According to r2SCAN, NaLiSrBr4 (space group Cm) (at 4 GPa) has a lowest zone-center optical phonon frequency (negative if imaginary) of 43.24 cm⁻¹.

At the N12 level, NaTlS (space group P3m1) (remark: without LO-TO splitting) shows a highest optical phonon frequency at Γ of 201 cm⁻¹.

According to B1WC, Mg3ZnSe2Te2 (space group R3m) has a calculated energy band gap of 2.2 eV.

According to PET-OMat-S (machine-learned potential), δ′-Ti2N (space group I41/amd) (+1% biaxial strain in the (001) plane) has a strain energy Es of 3.584 meV atom⁻¹ and an avg. in-plane stress (+ = tension) of 4.364 GPa.

According to r2SCAN, MgZnO2 (space group R3m) (-0.5% biaxial strain in the (0001) plane) has a strain energy Es of 0.553 meV atom⁻¹ and an avg. in-plane stress (+ = tension) of -1.375 GPa.

According to HSE06, IrIn2 (space group Fm-3m) has a calculated energy band gap of 0.0 eV.

According to HISS, SrLiAs (space group P63/mmc) has a lowest zone-center optical phonon frequency (negative if imaginary) of 92.17 cm⁻¹.

At the r2SCAN level, α-Li3Sb shows a volume of 20 A^3/atom. Experimentally, it has a volume of 19.88 Å³/atom (diffraction).

According to HSE06, tetragonal GeAs has a lowest zone-center optical phonon frequency (negative if imaginary) of 156.8 cm⁻¹.

According to r2SCAN, SrPtCuZn (space group R3m) (+2.4% uniaxial strain along [1-100], other dimensions held) has a calculated energy band gap of 0.0 eV.

At the PET-OMat-S (machine-learned potential) level, MnFe2Al3 (space group P4/mmm) (at 4 GPa) shows a lowest zone-center optical phonon frequency (negative if imaginary) of 172.0 cm⁻¹.

According to HSE06+D3(BJ), SnPt2S2Te3Se (space group Cm) (remark: doubtful: it relaxed to a cell whose proportions differ from the given one's by over 8%) has a calculated energy band gap of 0.0 eV.

According to r2SCAN, CdNbCu4 (space group F-43m) has a volume of 14 A^3/atom.

According to PBEsol, monoclinic Y2O3 (+0.75% uniaxial strain along [100]) has a strain energy Es of 0.308 meV atom⁻¹ and a tension-positive uniaxial stress of 0.980 GPa.

At the PET-MAD-S 1.6+D3(BJ) (machine-learned potential) level, orthorhombic Cd2SnO4 (+1.5% uniaxial strain along [001]) shows an average lattice thermal conductivity at 300 K of 6.915 W/m·K and an average κL at 300 K (isotopically pure) of 6.996 W/m·K.

At the r2SCAN level, K2AgTlI4 (space group P2/m) shows a hole conductivity effective mass (directional harmonic mean) of 1.450 m_e.

At the SG4 level, Mg2SiGeP4 (space group I-4) shows a lowest zone-center optical phonon frequency (negative if imaginary) of 102.1 cm⁻¹.

According to LDA, rhombohedral graphite (C) (-3.6% biaxial strain in the (0001) plane, other dimensions held) has a strain energy Es of 100.5 meV atom⁻¹ and an avg. in-plane stress (+ = tension) of -56.24 GPa.

At the r2SCAN level, Y2AsN (space group P4/mmm) (at 5 GPa) shows a ΔV/V of -4.310 %.

At the PBEsol level, CuAlBi (space group P63mc) shows a compression modulus of 67 GPa.

According to HISS, AlTaO4 (space group Cmmm) has a lowest zone-center optical phonon frequency (negative if imaginary) of 132.5 cm⁻¹.

At the LDA level, rutile GeO2 (space group P42/mnm) (remark: without LO-TO splitting) shows a highest optical phonon frequency at Γ of 841 cm⁻¹. Experiment gives it a highest zone-centre phonon of 870 cm⁻¹ (rutile, B2g Raman).

At the PET-MAD-S 1.6 (machine-learned potential) level, VZn3Ga3 (space group R-3m) shows a stiffness matrix element C44 of 42.81 GPa, a Poisson's ratio νH in the Hill approximation of 0.263, a longitudinal sound velocity vl (polycrystalline) of 4.828 km/s, a speed of sound (shear waves, polycrystal) of 2.736 km/s and an elastic Debye temperature θD of 362.7 K.

According to rVV10, In2Ga6Se7S (space group P3m1) (-0.5% biaxial strain in the (0001) plane) has a lowest zone-center optical phonon frequency (negative if imaginary) of 11.49 cm⁻¹.

At the rev-vdW-DF2 level, Cd2HgSeTe2 (space group Cm) (remark: doubtful: it includes the strain energy of another functional's geometry) shows a formation energy from the elements of -0.4 eV per atom.

According to MACE-MPA-0 (machine-learned potential), BaSrAu4O4 (space group I-4m2) (remark: doubtful: the cell and its end members may not have kept one structure) has an energy of mixing ΔE_mix (reference states: BaAu2O2 and SrAu2O2, both in space group I41/amd) of 7.282 meV atom⁻¹.

At the r²SCAN+D3(BJ) level, scheelite-type ScVO4 (space group I41/a) shows a formation energy from the elements of -3.1 eV per atom.

At the r2SCAN level, Zr3Co6Al2In (space group Immm) shows a formation energy from the elements of -0.4 eV per atom.

At the r2SCAN level, A15 Nb3Te shows a volume of 18 A^3/atom.

According to r²SCAN+D3(BJ), Sr2AuBiO6 (space group C2/m) has a mean electronic dielectric constant ε∞ of 4.952 and a directionally averaged long-wavelength refractive index of 2.225.

At the r2SCAN level, Co4AlSi3 (space group Im-3m) shows a volume of 11 A^3/atom.

At the AM05 level, In2ZrF6 (space group C2/m) shows a hole conductivity effective mass (directional harmonic mean) of 0.948 m_e.